Simulation summary

GGA-PBEsol run on Au2 Cu1 Pt3 (P-3m1, #164) finished: bulk modulus B = 229 GPa
SCAN+rVV10 run on AgCu3 (Pmmm) (remark: doubtful) finished: average vF = 9.788 10⁵ m/s
rVV10 run on 1T-TiTe2 (P-3m1, #164), +1.5% uniaxial strain along [1-100], other dimensions held (remark: without LO-TO splitting) finished: maximum zone-center phonon frequency (no LO-TO splitting) = 245 1/cm
GGA-PBEsol run on Al1 In2 N3 (P-3m1, #164) finished: lowest Γ-point phonon frequency excluding acoustic modes (imaginary reported as negative) = 113.7 1/cm, average κL at 300 K = 8.115 W m⁻¹ K⁻¹, κL perpendicular to c at 300 K = 7.834 W m⁻¹ K⁻¹, κph ∥ c at 300 K = 8.677 W m⁻¹ K⁻¹, direction-averaged lattice contribution to the thermal conductivity at 300 K with every element isotopically pure = 8.120 W m⁻¹ K⁻¹
GGA-PBEsol run on Al1 Ta2 W1 (P4/mmm, #123) finished: Debye temperature (elastic) = 329.4 K
LDA (VWN) run on PtNi2Si4 (R-3m) finished: DOS within ~0.2 eV of EF = 0.271 states/eV per atom
GGA-PBEsol run on post-aragonite SrCO3 (remark: without LO-TO splitting) finished: maximum zone-center phonon frequency (no LO-TO splitting) = 1471 1/cm [expt.: SrCO3 (Pnma): highest zone-centre phonon = 1546 cm⁻¹ (298 K, Raman spectroscopy)]
HSE run on B1 C1 Hf1 Zr2 (C2/c, #15) finished: aggregate compressional wave velocity VP = 6.166 km s⁻¹, polycrystalline shear wave velocity = 3.712 km s⁻¹, Debye temperature (elastic) = 484.3 K
PET-MAD-S 1.6 (machine-learned potential) run on Ge1 Mo1 Si5 Ti2 (C2, #5) finished: formation enthalpy = -0.4 eV per atom
LDA run on I1 Li1 Mg1 Te1 (R3m, #160) finished: Debye temperature (elastic) = 153.2 K
HISS run on Al1 As6 In6 Sb1 (R3m, #160) finished: computed lowest direct bandgap = 0.163 eV
rVV10 run on Nb1 S3 Se1 Ti1 (Cm, #8) finished: computed band gap = 0.0 eV
MACE-MPA-0 (machine-learned potential) run on Se1 V1 (P6_3/mmc, #194), -1% uniaxial strain along [0001] (remark: not the ground state) finished: volume = 18 A^3/atom [expt.: unstrained Se1 V1 (P63/mmc): volume = 16.59 Å³/atom (diffraction)]
r²SCAN run on As2 Cs3 Cu2 Rb1 (Pm, #6) finished: formation enthalpy = -0.4 eV per atom
r2SCAN+rVV10 run on Os1 Ti3 (Immm, #71) finished: DOS within ~0.2 eV of EF = 0.995 states/eV per atom, average vF = 2.770 10⁵ m/s
WC run on Ag1 H6 Rb2 Rh1 (P-3m1, #164) finished: formation enthalpy = -0.3 eV per atom